SnGa2O4 in Ama2, #40; DFT (PBEsol); E_f: -1.74 eV/atom
Fe2Co3PtNi6 in Pm; optB88-vdW; net magnetic moment μ: 1.17 Bohr magnetons per atom
CoIr in P-3m1, #164; SCAN (remark: doubtful: it includes the strain energy of another functional's geometry); E_f: 0.03 eV/atom
Mo4SSeTe6 in Pm, #6, +0.5% uniaxial strain along [010]; MACE-MPA-0+D3(BJ) (machine-learned potential); atomic volume: 23.3 Å³ per atom
ordered Ge0.125Si0.875 in Cmm2, #35, at 3 GPa; DFT (PBE); frequency of the lowest Γ-point optical mode (negative values denote imaginary frequencies): 99.47 cm⁻¹
Be12Zr in I4/mmm, #139; PET-OMAD-S (machine-learned potential) (remark: without LO-TO splitting); highest phonon wavenumber at q = 0 (without LO–TO splitting): 803 cm⁻¹
Ba2RuTaO6 in P4/mmm, #123, +2.4% biaxial strain in the (001) plane; DFT-LDA; N(E) within ~0.2 eV of E_F: 0.347 states/eV per atom; spin polarization P close to the Fermi level: -25.41 %; largest on-site spin moment: 0.770 μ_B
C, 2D form, +3% biaxial strain in its plane; PET-OMat-S (machine-learned potential); strain energy per atom: 56.27 meV per atom; avg. in-plane σ_2D (tension > 0): 10.60 N/m
PtSi in P6_3/mmc, #194; PET-OMAD-S (machine-learned potential); E_f: -0.62 eV/atom; vs experimental value: PtSi (Pnma): formation enthalpy = -0.62 eV/atom (298.15 K)
Chevrel-phase NaMo6Se8, at 2 GPa; DFT (PBEsol); N(E) within ~0.4 eV of E_F: 0.549 states/eV per atom
PtNi in R-3m, #166; SevenNet-0 (machine-learned potential); atomic volume: 13.5 Å³ per atom
Ca2TiSnO6 in Pmm2, #25, at 4 GPa; PET-OMAD-S (machine-learned potential); atomic volume: 12.1 Å³ per atom
rutile TaO2, -0.5% biaxial strain in the (001) plane; r2SCAN meta-GGA; lattice strain Δd/d_0 of the (001) planes: 0.455 %
Pd4GeSi3 in Pm; SevenNet-0 (machine-learned potential) (remark: doubtful: it relaxed to a cell whose proportions differ from the given one's by over 8%; without LO-TO splitting); highest phonon wavenumber at q = 0 (without LO–TO splitting): 324 cm⁻¹
In3GaPAs3 in Pmm2, #25; PBEsol+D3 (remark: doubtful: it includes the strain energy of another functional's geometry); E_f: -0.22 eV/atom
NaY2FeO6 in R-3, #148, -1.5% uniaxial strain along [0001]; DFT-LDA; calculated E_gap: 0.75 eV
InGaAlP3 in Pmm2; DFT (PBEsol); ρ: 3.851 g/cm^3; mean nearest-neighbour distance: 2.399 Å; unit-cell edge length a: 3.948 Å; unit-cell parameter b: 3.952 Å; cell length c: 16.83 Å; mean P-site bond distance (CN = 4): 2.424 Å
InAlO3 in Imma, #74; PBE+D3(BJ); calculated E_gap: 1.71 eV
α-W2C in P-3m1, #164; DFT (PBE); N(E) within ~0.2 eV of E_F: 0.470 states/eV per atom; Fermi-surface average of v_F: 6.880 10⁵ m/s
ZrSi5C6 in P3m1; DFT-LDA; atomic volume: 11.1 Å³ per atom
ordered Mo0.5W0.5N in P-6m2, #187, P-6m2 order with 12% unlike pairs; r2SCAN meta-GGA; N(E) within ~0.4 eV of E_F: 0.434 states/eV per atom
HfZrTe2Se2, 2D form, +0.8% biaxial strain in its plane; PW91; work function: 4.89 eV
B6N5Sb in P-62m, #189; GFN1-xTB (tight binding) (remark: doubtful: the gap is so narrow that the bands may be inverted); average electron effective mass: 0.21 mₑ
LaLuTaNbO8 in P2, #3, -1% biaxial strain in the (010) plane; LAK; hole effective mass (harmonic mean over directions): 2.028 mₑ
MoRu2Al in Fm-3m, #225; PET-MAD-S 1.6 (machine-learned potential); E_f: -0.38 eV/atom
InS in Fm-3m, #225; PBEsol+SOC; N(E) within ~0.2 eV of E_F: 0.513 states/eV per atom; Fermi-surface average of v_F: 7.504 10⁵ m/s
SnPd4Te5Se5 in P3m1; LAK; N(E) within ~0.4 eV of E_F: 0.433 states/eV per atom
SrZrCo4As4 in C2/m, no spin; DFT (PBE) (remark: doubtful: it includes the strain energy of another functional's geometry); energy relative to the ferromagnetically initialized state: 66.91 meV per Co atom
MgGeN2 in R3m, #160, +1.5% biaxial strain in the (0001) plane; DFT (PBE) (remark: without LO-TO splitting); highest phonon wavenumber at q = 0 (without LO–TO splitting): 761 cm⁻¹
monoclinic Se in P2_1/c, #14, -1.5% biaxial strain in the (001) plane; r²SCAN+D3(BJ); d_max from Se to its first coordination shell: 2.361 Å
Ba2RuNbO6 in Fm-3m, #225; DFT-LDA; net magnetic moment μ: 0.10 Bohr magnetons per atom
TaBGe2 in R3m, #160; DFT (PBE) (remark: doubtful: it includes the strain energy of another functional's geometry); E_f: 0.19 eV/atom